HfO3Pb [Pbam]
functional: HSEsol
c33: 272 GPa
c44: 79.9 GPa
c66: 90.7 GPa

Bi2MnTe4 [R-3m]
functional: AM05
m_spin(Mn): 4.16 μ_B
experiment: ordered moment 4.04 μB (for Mn, 10 K, neutron powder diffraction)

normal spinel Al2MgO4
functional: optB88-vdW
calculated band gap Eg: 5.4 eV

LiN3 [C2/m]
functional: HSE
compression modulus: 35 GPa
experiment: bulk modulus 19.1 GPa (equation of state)

L10 HgPt
functional: HSEsol
TD: 205 K
experiment: HgPt (tetragonally distorted cubic, P4/mmm): Debye temperature 206 K (from recoil-free fraction, two-phase HgPt + Hg2Pt sample, 199Hg Mössbauer spectroscopy)

CePO4 [P21/c]
functional: vdW-DF-cx
E_form: -3.0 eV atom⁻¹
experiment: formation enthalpy -1939 kJ/mol (monoclinic)

rutile MgF2 [P42/mnm]
functional: r²SCAN
c33: 214 GPa
c44: 58.8 GPa
c66: 104 GPa
experiment: C33 201 GPa (single crystal), C44 55.2 GPa (single crystal, 298 K, ultrasonic pulse), C66 95.6 GPa (single crystal, 300 K)

Ba2NiO6W [Fm-3m]
functional: LAK
calculated band gap Eg: 3.4 eV
experiment: band gap 3.2 eV (powder, UV-visible diffuse reflectance)

orthorhombic AlGdO3
functional: GGA-PBE
compression modulus: 183 GPa
experiment: bulk modulus 203 GPa

monoclinic GaTe [C2/m]
functional: revTPSS
lattice parameter a: 18.232 Å
lattice constant b: 4.089 Å
length of lattice vector c: 10.808 Å
β: 108.01 °
experiment: a = 17.404, b = 4.077, c = 10.456 Å (on the paper's own axes)

MnIrSn [F-43m]
functional: r²SCAN0
E_form: -0.4 eV atom⁻¹

NaO6Si2V pyroxene
functional: AM05
lattice parameter a: 9.750 Å
lattice constant b: 8.751 Å
length of lattice vector c: 5.274 Å
β: 107.15 °
experiment: a = 9.634, b = 8.741, c = 5.296 Å (on the paper's own axes)

skutterudite P12PrRu4
functional: r²SCAN+rVV10
c33: 325 GPa
c44: 113 GPa
c66: 113 GPa

rock-salt BaO [Fm-3m]
functional: GGA-PBE
remark: without LO-TO splitting
highest-frequency Γ mode without LO–TO splitting: 71 cm^-1
experiment: highest zone-centre phonon 146 cm⁻¹ (infrared TO mode)

B2CLuNi2 [I4/mmm]
functional: RPBE
longitudinal sound speed cl: 5.74 km/s
shear wave velocity: 2.94 km/s
TD: 438 K
experiment: Debye temperature 360 K (calorimetric, specific heat)

tetragonal spinel LiNbO4Zn
functional: PBE0
E_form: -2.4 eV atom⁻¹

EuIr2Si2 [I4/mmm]
functional: BEEF-vdW
m_spin(Eu): 6.70 μ_B

L12 Cu3Pd
functional: BEEF-vdW
atomic volume: 13 Å^3/atom
experiment: volume 12.56 Å³/atom (diffraction)

AgAlTe2 [I-42d]
functional: r²SCAN+rVV10
lattice parameter a: 6.344 Å
length of lattice vector c: 12.019 Å
experiment: a = 6.309, c = 11.85 Å (chalcopyrite, 298 K)

PdSn2 [I41/acd]
functional: r²SCANh
E_form: -0.4 eV atom⁻¹
experiment: formation enthalpy -150 kJ/mol (at 300 K, by direct drop calorimetry)

B11 AgZr [P4/nmm]
functional: PET-OMat (a learned potential that was trained on PBE), at its own relaxed structure and not DFT's
atomic volume: 20 Å^3/atom
experiment: volume 19.85 Å³/atom (diffraction)

pyrite-type MnSe2 [Pa-3]
functional: HSE
atomic volume: 22 Å^3/atom
experiment: volume 22.02 Å³/atom (diffraction)

BaSnS2 [P21/c]
functional: HSE06+D3
E_form: -1.5 eV atom⁻¹

LaV2Al20 [Fd-3m]
functional: revPBE+D3
E_form: -0.2 eV atom⁻¹

Ba3Cr2O8 [R-3m]
functional: r²SCANh
calculated minimum direct energy gap: 1.43 eV

BaO6SrTi2 [Fm-3m]
functional: PBE0
calculated minimum direct energy gap: 4.05 eV
experiment: BaO6SrTi2 (alloy, Pm-3m): smallest direct gap 3.96 eV (film, optical transmittance)

Hf3Ge2 [P4/mbm]
functional: r²SCAN-L
lattice parameter a: 7.129 Å
length of lattice vector c: 3.703 Å
experiment: a = 7.06, c = 3.72 Å (U3Si2 type)

A15 GeNb3
functional: HSEsol
lattice parameter a: 5.093 Å
experiment: a = 5.168 Å (diffraction)

BiEuO9W2 [Pnma]
functional: PBE+D3
m_spin(Eu): 5.95 μ_B

calcite-type VBO3 [R-3c]
functional: GGA-PBE
atomic volume: 9 Å^3/atom
experiment: volume 8.64 Å³/atom (diffraction)

matlockite-type SrClF [P4/nmm]
functional: r²SCAN+D4
atomic volume: 20 Å^3/atom
experiment: volume 19.74 Å³/atom (diffraction)

alpha-B4Na2O7 [P-1]
functional: r²SCAN
E_form: -2.5 eV atom⁻¹
experiment: formation enthalpy -786.4 kcal/mol, or -2.623 eV/atom (β, triclinic)